Computed values

Compound & Symmetry & System & experiment & Functional & Remark & Volume [Å³/atom] \\
\hline
In₃GaAl₃N₇ & R3m & - & - & DFT (PBEsol) & - & 12.7 \\
Co₄Ni & Immm & +2% (100) biaxial strain & - & PET-OMat-S (machine-learned potential) & - & 11.1 \\
PdCu & Pnma & - & PdCu (Pm-3m): volume = 13.34 Å³/atom (diffraction) & PET-OMat-S (machine-learned potential) & - & 13.7 \\
KSnAs & P6₃mc & -1% (101̄0) biaxial strain & unstrained KSnAs (P63mc): volume = 31.21 Å³/atom (diffraction) & DFT-LDA & - & 29.0 \\
Sc2CoIn & P4/mmm & - & - & DFT-LDA & doubtful & 17.5 \\
Ta₃Nb₂VAs₃P₃ & C2 & +3% uniaxial strain parallel to [001] & - & DFT (PBEsol) & - & 16.2 \\
ordered Ba₁.₅Ca₀.₅Ag₂SeTeF₂ & I4mm & +2.4% (001) biaxial strain & - & hybrid DFT (HSE06) & - & 23.4 \\
C₅FeO₅ & C2/c & - & volume = 16.01 Å³/atom (diffraction) & r2SCAN+D3(BJ) & - & 15.0 \\
Mn₄Pt₂ZnCu & C222 & - & - & SevenNet-l3i5 (machine-learned potential) & - & 14.0 \\
CaCu₂Sn₂ & P4/nmm & - & - & DFT (PBEsol) & - & 20.5 \\
PoBiBr & P3m1 & - & - & HSE06+D3(BJ) & - & 33.5 \\
ordered GaP₀.₂As₀.₆Sb₀.₂ & Imm2 & - & - & hybrid DFT (HSE06) & - & 23.5 \\
KMn₄As₃ & P4/mmm & - & - & optPBE-vdW & doubtful: it relaxed to a cell whose proportions differ from the given one's by over 8% & 18.9 \\
dimagnesium titanate & Imma & at 4 GPa & - & rigid-ion Morse (force field) & - & 10.7 \\
NbNiGe & P4/nmm & - & - & MACE-MPA-0 (machine-learned potential) & - & 14.6 \\
Mg₂Y₃ & P4/mmm & - & - & DFT-LDA & - & 26.3 \\